First-principles data

Ni3AgCu2In2 in Pmm2 by PET-OMat-S (machine-learned potential) -> formation energy 0.0 eV/atom
ScLiC2 in No. 129 by PET-OMat-S (machine-learned potential) -> shear modulus (Hill average) 72.83 GPa, Young's modulus (Hill average) 175.3 GPa, elastic constant C11 189.2 GPa, elastic constant C12 85.19 GPa, elastic constant C13 24.66 GPa, elastic constant C33 238.7 GPa
In2Ga2As3P in No. 156, biaxially strained by +1% in the (10-10) plane by DFT (PBEsol) -> energy relative to the unstrained cell 1.677 meV/atom, mean in-plane stress, positive in tension 1.195 GPa
MgB12C2 in No. 166 by DFT (PBEsol) -> theoretical band gap 0.0 eV
Mg3ZnO4 in Cmmm by DFT (PBE) -> theoretical smallest direct gap 3.277 eV
PbZn2PSb in No. 99 by DFT (PBE) -> volume 26 Å³/atom
antimony telluride in No. 166, biaxially strained by +2% in the (0001) plane by PET-OMat-S+D3(BJ) (machine-learned potential) -> energy relative to the unstrained cell 2.379 meV/atom, mean in-plane stress, positive in tension 0.533 GPa
GaAlAsSb in R3m by PET-MAD-S 1.6+D3(BJ) (machine-learned potential) -> formation energy -0.4 eV/atom
Hg2SeTe in P3m1, +2% uniaxial strain along [11-20] by Stillinger-Weber (force field) -> lowest optical phonon at the zone centre (negative if imaginary) 40.85 cm⁻¹
ScGeGaTe4 in I-4m2 by DFT (PBEsol) -> formation energy -0.4 eV/atom
PbSnSSe in Pm, -1% biaxial strain in the (001) plane by rev-vdW-DF2 -> longest distance from Pb to its first shell of neighbours 3.634 Å, strain normal to the (001) plane 0.385 %
GaAl3Sb4 in No. 9 by TPSS -> theoretical smallest direct gap 0.894 eV
aluminum sulfide in No. 9 by rev-vdW-DF2 (remark: doubtful) -> mean electron effective mass 0.30 m_e
Ga2AlN3 in No. 186 by DFT (PBEsol) -> hole mass (harmonic mean over directions) 0.569 m_e
TiGeO4 in No. 113, biaxially strained by -2.25% in the (001) plane by PW91 -> theoretical band gap 1.5 eV
SnGe4SeTe4 in Cm by r2SCAN meta-GGA -> mean electron effective mass 0.24 m_e
SiGe7 in No. 25 by GFN1-xTB (tight binding) -> lowest optical phonon at the zone centre (negative if imaginary) 62.07 cm⁻¹
MgTl2FeF7 in No. 74 by r2SCAN meta-GGA -> net magnetic moment 0.5 μB/atom
InAlP2 in No. 115 by DFT-LDA (remark: without LO-TO splitting) -> highest zone-center phonon frequency 420 cm-1
Cd2SSe in No. 123 by revPBE (remark: doubtful) -> density of states within about 0.2 eV of the Fermi level 0.081 states/eV per atom
GeTe in P63/mmc, on the lattice of SnTe by r2SCAN meta-GGA (remark: doubtful) -> hole mass (harmonic mean over directions) 0.159 m_e; vs measured: GeTe (R3m): hole mass = 0.3 m_e (2e+20 carriers per cm³, density-of-states)
CoNiTi2O6 in No. 146, uniaxial strain ∥ [0001]: +1.2% by DFT (PBEsol) (remark: not the ground state) -> largest spin moment on one atom 2.384 μB, energy relative to the unstrained cell 0.853 meV/atom, uniaxial stress, positive in tension 2.381 GPa
In2AlN2Sb in Imm2 by PET-MAD-S 1.6 (machine-learned potential) -> volume 19 Å³/atom
manganese sulfide in No. 166 by DFT (PBE) -> highest zone-centre vibration of the computed cell 283.5 cm⁻¹, largest spin moment on one atom 4.145 μB; vs measured: MnS (α, Fm-3m): ordered moment = 5 μB (for Mn, 4.2 K)
Zn2SeTe in No. 156 by DFT (PBE) -> density 5.300 g/cm³, mean distance to the nearest neighbour 2.533 Å, lattice constant a 4.205 Å, lattice constant c 6.903 Å, mean distance from the Zn site to its 4 nearest neighbours 2.581 Å
PdCo2 in Immm by DFT (PBEsol) -> density of states within about 0.2 eV of the Fermi level 1.105 states/eV per atom, mean Fermi velocity 2.881 10⁵ m/s, spin polarisation near the Fermi level -76.08 %, largest spin moment on one atom 1.744 μB
HfZrGe2O8 in No. 8 by r2SCAN meta-GGA -> mean distance from the Ge site to its 5 nearest neighbours 1.890 Å
ZrSSe in P3m1 by rev-vdW-DF2 -> elastic constant C33 40.17 GPa, elastic constant C44 11.64 GPa, Poisson's ratio (Hill average) 0.216
NiSi2 in Fm-3m by MACE-MPA-0 (machine-learned potential) -> volume 13 Å³/atom; vs measured: volume = 13.17 Å³/atom (diffraction)
Cd5SSe2Te2 in No. 160, biaxially strained by -1.5% in the (0001) plane by DFT (PBE) -> volume 31 Å³/atom
HfTaNbC3 in P3m1, -2% uniaxial strain along [0001] by MACE-MPA-0 (machine-learned potential) -> energy relative to the unstrained cell 7.078 meV/atom, uniaxial stress, positive in tension -9.708 GPa
HfTa2Si6 in C222 by r2SCAN meta-GGA -> formation energy -0.5 eV/atom